DFT results

We ran r²SCAN on NaMgAs in F-43m and found that its volume is 23 Å³/atom. Experiment gives NaMgAs (P4/nmm) a volume of 23.18 Å³/atom (diffraction). When CaGeN in P4/nmm is calculated with r²SCAN, the volume is 16 Å³/atom. We ran r²SCAN on TlCu₃S₂ in C2/m and found that its volume is 18 Å³/atom. We ran r²SCAN on SrZrSi₂O₇ in P2₁/c and found that its volume is 13 Å³/atom. Measurements on it find a volume of 13.28 Å³/atom (295 K, diffraction). When Li₂VOF₄ in Cmcm is calculated with r²SCAN+U, the volume is 11 Å³/atom. We ran r²SCAN+U on KMo₂(P₂O₇)₂ in P-1 and found that its volume is 14 Å³/atom. We ran r²SCAN on Ti₂CuSi₄ in Cmcm and found that its volume is 14 Å³/atom. We ran r²SCAN on Sr2HCl2F in P4/nmm and found that its volume is 20 Å³/atom.